Computed values

Ti3Co2NiGeSi2 [Pm, No. 6] / DFT (PBEsol) / near-Fermi-level density of states (DOS, window half-width ≈ 0.4 eV): 0.760 states/eV per atom / mixing enthalpy with respect to P-6 Ti3Co3GeSi2 and P-6 Ti3Ni3GeSi2: 4.135 meV/atom
WMo2Se6 [Cm], sheet, 1 layer / PBE+D3(BJ) / ionization potential (IP): 5.21 eV
Ag4WO4 [I4/mmm, No. 139], (001) surface plane, 4.8 Å film / DFT (PBE) / electron affinity: 3.81 eV
YSi2TaO8 [I-4, No. 82], neutral missing Si atom (VSi) (site 1 of 2), 24-atom cell / AM05 / net magnetic moment of the simulation cell (spin only): 4 μB / largest single-site spin moment (m_max): 0.668 μB
rock-salt ZrC [Fm-3m] / r2SCAN+rVV10 / near-Fermi-level density of states (DOS, window half-width ≈ 0.4 eV): 0.136 states/eV per atom
rhombohedral perovskite BiAlO3 / DFT (PBEsol) / volume per atom: 11.0 Å^3/atom
fcc metallic silver / DFT (PBE) (remark: doubtful) / near-Fermi-level density of states (DOS, window half-width ≈ 0.4 eV): 0.266 states/eV per atom
Mg2CdZnO4 [P4/mmm, No. 123], neutral missing Mg atom (VMg), 32-atom cell / DFT (PBEsol) / computed largest energy gap near the Fermi level: 0.774 eV / computed ε(lowest unoccupied) − ε(highest occupied): 0.000 eV
Co2Cu [C2/m] / MEAM (force field) (remark: without LO-TO splitting) / highest Γ-point phonon frequency: 253 cm^-1
hafnium titanate [P21, No. 4], (100) surface plane, 4.9 Å film / DFT (PBEsol) / electron affinity: 4.65 eV
zinc-blende boron monophosphide, (110) surface plane, 9.6 Å film / hybrid DFT (HSE06) / ionization potential (IP): 6.05 eV
IrPtGe2 [Pmn21, No. 31], (010) surface plane, 11.0 Å film / DFT (r2SCAN) / computed energy gap: 0.00 eV
AuSn2Sb2 [C2/c], (001) surface, 13.0 Å film / DFT (PBEsol) / WF: 4.17 eV
PtNiSi [F-43m, No. 216], (110) surface plane, 3.9 Å film / DFT (LDA) / computed energy gap: 0.00 eV; vs lab value: bulk PtNiSi (P-62m): band gap 0 eV (metallic, no gap)
Sn2S3Te [R-3m, No. 166] / DFT (PBE) / volume per atom: 27.0 Å^3/atom
HfTaSi4 [P21/m, No. 11] / DFT (PBEsol) / computed energy gap: 0.00 eV
rutile tin(IV) oxide [P42/mnm, No. 136], (110) surface plane, 13.5 Å film / DFT (r2SCAN) / mean nearest-neighbour distance: 2.027 Å / film thickness (nucleus to nucleus): 12.94 Å / minimum interatomic distance: 1.984 Å
WSSe [R3m, No. 160], nanosheet, 2 layers / HSEsol (remark: doubtful) / ionization potential (IP): 4.65 eV
K5Ba2Sb3 [I4/mmm] / DFT (PBEsol) / ρ: 3.236 g/cm^3 / mean nearest-neighbour distance: 3.576 Å / cell parameter a: 5.808 Å / unit cell dimension c: 25.42 Å / average bond length from Ba to its 4 closest atoms: 3.467 Å
zirconium(IV) molybdate, substitutional Nb on the Mo site (NbMo) in a sheet, 25% Nb / DFT (PBEsol) (remark: doubtful: the cells may differ in a second way, such as a distortion that only some of them made, so their differences needn't come from the stated change) / largest single-site spin moment (m_max): 0.603 μB
ilmenite-type lithium metatantalate, (11-20) surface plane, 10.5 Å film / DFT (PBE) / surface energy per unit area: 0.91 J/m^2
La2WO6 [R-3, No. 148] / DFT (r2SCAN) (remark: doubtful: it includes the strain energy of another functional's geometry) / enthalpy of formation: -3.11 eV per atom; vs lab value: La2WO6 (phase not stated): formation enthalpy -2807 kJ/mol
SiGe5N8 [I-4] / DFT (PBE) / mixing enthalpy with respect to I-43d Ge3N4 and I-43d Si3N4: 3.767 meV/atom
B3NP2 [Imm2, No. 44], (100) surface plane, 6.0 Å film / DFT (PBEsol) / electron affinity: 4.73 eV